Calculations on WTaSe2Te2 (P-6m2) with r²SCAN+D3(BJ) yield a V/N of 23.7 Å3/atom. With PBE+D2, we obtain for ScAlN2 (P4/mmm) (+0.8% biaxial strain in the (100) plane) a total energy per atom referenced to zero strain of 1.908 meV/atom and an average in-plane stress (σ_xx + σ_yy)/2 (tensile > 0) of 3.969 GPa. With GGA-PBE, we obtain for TlBr (F-43m) (remark: without LO-TO splitting) a highest Γ-point phonon frequency of 70 cm^-1. When TlBr (Pm-3m) is measured, the zone-centre TO phonon is 43 cm⁻¹ (table mostly at 300 K). Calculations on BaSrNb2O6 (P4/mmm) (pressurized to 20 GPa) with r²SCAN yield a unit cell dimension a of 3.951 Å, a lattice constant c of 7.897 Å, a mass per unit volume of 6.824 g/cm3, a mean nearest-neighbor separation of 2.130 Å, a shortest Nb–X distance (X in the first shell) of 1.951 Å and a first-shell Nb bond distance (max.) of 1.998 Å. With r²SCAN, we obtain for Cs2PtC2 (P-3m1) (-0.75% isotropic strain within the (10-10) plane) a total energy per atom referenced to zero strain of 1.606 meV/atom and an average in-plane stress (σ_xx + σ_yy)/2 (tensile > 0) of -1.157 GPa. Calculations on cubic PbTiO3 (Pm-3m) (starting symmetry: Pmmm) with GGA-PBE yield a V/N of 12.5 Å3/atom. In the lab, PbTiO3 (P4mm) shows a volume of 12.68 Å³/atom (298 K, diffraction). With r²SCAN, we obtain for Nb3AlC2 (P63/mmc) (+2% (0001) biaxial strain, out-of-plane dimension fixed) a mean density of states in a window of roughly ±0.4 eV centred on E_F of 0.324 states/eV per atom, a total energy per atom referenced to zero strain of 16.41 meV/atom and an average in-plane stress (σ_xx + σ_yy)/2 (tensile > 0) of 9.372 GPa. With PET-OMat-S (machine-learned potential), we obtain for Ni2OSe (R-3m) a stiffness matrix element C44 of 61.75 GPa. With SCAN, we obtain for Pb2AsVO6 (Amm2) a calculated smallest direct gap of 1.627 eV. Calculations on GaBP2 (P-4m2) (-2% isotropic strain within the (001) plane) with GGA-PBE yield a total energy per atom referenced to zero strain of 9.453 meV/atom and an average in-plane stress (σ_xx + σ_yy)/2 (tensile > 0) of -4.675 GPa. With GGA-PBE, we obtain for Ti2Fe4SnC (P4/mmm) a V/N of 12.0 Å3/atom. With revPBE, we obtain for rock-salt CrN (Fm-3m) (remark: not the ground state) a mean density of states in a window of roughly ±0.2 eV centred on E_F of 1.154 states/eV per atom, an avg. Fermi velocity v_F of 2.235 10⁵ m/s, a degree of spin polarisation around E_F of 71.05 % and a largest local spin magnetic moment μ_spin of 2.200 μB. Measurements on it find an ordered moment of 2.4 μB (for Cr, in the orthorhombic phase below the Néel point, by neutron diffraction). With HSE06@PBE, we obtain for α-NaOH (Cmcm) (+3% biaxial strain in the (001) plane) a calculated E_gap of 4.60 eV. Calculations on Nb4VN5 (I4/mmm) (+3% isotropic strain within the (100) plane) with HSE06 yield a magnetic moment per atom of 0.20 μB per atom. Calculations on ZnSe (P63mc) (on the lattice of ZnS) with WC yield a calculated smallest direct gap of 1.660 eV. Experimentally, unstrained ZnSe (F-43m) has a band gap of 2.58 eV (298 K). Calculations on TiMnSi2 (Pmn21) with LDA yield a magnetic moment per atom of 0.20 μB per atom. With GGA-PBEsol, we obtain for Sr4As2O (I4/mmm) a formation energy from the elements of -1.65 eV per atom. Calculations on GeHf2O6 (C222) with HSE06@PBE yield a calculated smallest direct gap of 6.206 eV. Calculations on CuAgTa2O6 (R32) with GGA-PBEsol yield a mass per unit volume of 9.143 g/cm3, a mean nearest-neighbor separation of 2.024 Å, a unit cell dimension a of 5.308 Å, a lattice constant c of 14.05 Å and a ⟨d⟩ from the Cu site to its 6 NNs of 2.431 Å. Calculations on 2H-Ag (+2.4% isotropic strain within the (10-10) plane) with WC yield a mean density of states in a window of roughly ±0.2 eV centred on E_F of 0.288 states/eV per atom and an avg. Fermi velocity v_F of 13.27 10⁵ m/s. With GGA-PBEsol, we obtain for ScInN2 (R-3m) (at 12 GPa) (remark: without LO-TO splitting) a highest Γ-point phonon frequency of 623 cm^-1. With PET-OMAD-S (machine-learned potential), we obtain for AgCuSn (I4/mmm) ([110] axis strained by +2.4%, remaining dimensions unchanged) a total energy per atom referenced to zero strain of 3.371 meV/atom and a σ_uniaxial (tensile > 0) of 2.387 GPa. With revPBE+D3(BJ), we obtain for Au2ZnO4 (I41/amd) (remark: without LO-TO splitting) a highest Γ-point phonon frequency of 637 cm^-1. With MACE-MPA-0 (machine-learned potential), we obtain for PtGeAs (F-43m) (remark: without LO-TO splitting) a highest Γ-point phonon frequency of 158 cm^-1.